Calculated properties

Crystal, Symmetry, Case, Method, Remark, Result, experimental value
elpasolite InNaRb2F6, -, "Mn on the Na site, 1 in 4", DFT (r2SCAN), "doubtful: the moment doesn't fit the electron count, so bands are partly filled on this k-mesh", net spin moment of the cell 5.407 μB; largest spin moment on one atom 4.462 μB, -
Al10CuCoW4, P4/mmm, "Re on the W site (next to 8 Al and 4 Cu), 12.5% Re", DFT-PBEsol, -, density of states within about 0.4 eV of the Fermi level 0.378 states/eV per atom; spin polarisation near the Fermi level -31.78 %; net spin moment of the cell 2.576 μB; largest spin moment on one atom 1.140 μB, -
GaAg4Au, Amm2, -, DFT-PBEsol, -, density of states within about 0.4 eV of the Fermi level 0.270 states/eV per atom, -
HfFeMnSi2(100) slab, I-4m2, 7.4 Å film, HLE17, -, net moment 0.99 μB per atom, -
BiInO4, Cmmm, "S on the O site (next to 2 Bi and 1 In), 1 in 16", hybrid DFT (HSE06), doubtful: the cell isn't fully relaxed, computed widest gap near the Fermi level 1.020 eV; computed gap between filled and empty levels 0.399 eV, -
Mg2Pd, I41/amd, "neutral Mg vacancy (14-fold site), 48-atom cell", optB88-vdW, -, density of states within about 0.4 eV of the Fermi level 0.369 states/eV per atom, -
CdBe4Te5(100) slab, I-4m2, 4.1 Å film, hybrid DFT (HSE06), -, surface energy 0.28 J/m², -
In5Sr(100) slab, Cmmm, 7.0 Å film, WC, -, work function 3.15 eV, -
V5BGe3, P63/mcm, "Ga on the B site, 1 in 4", DFT (r2SCAN), -, lattice constant a 7.342 Å; lattice constant c 4.963 Å; mean distance from the doped site to its 6 nearest neighbours 2.387 Å; change in volume per atom 2.283 %, -
orthorhombic GaAgS2, -, -, DFT-PBEsol, -, computed widest gap near the Fermi level 1.083 eV; computed gap between filled and empty levels 1.083 eV, "GaAgS2 (Pna21): band gap 2.7 eV (nanostructure, 295 K, optical absorption)"
PdZrHfMg, P4mm, "Sc on the Hf site, 1 in 8", DFT (r2SCAN), -, lattice constant a 3.270 Å; lattice constant c 7.440 Å; mean distance from the doped site to its 13 nearest neighbours 3.070 Å; change in volume per atom -0.142 %, -
Ag3Te2(001) slab, P-421m, 10.2 Å film, DFT (r2SCAN), -, surface energy 0.26 J/m², -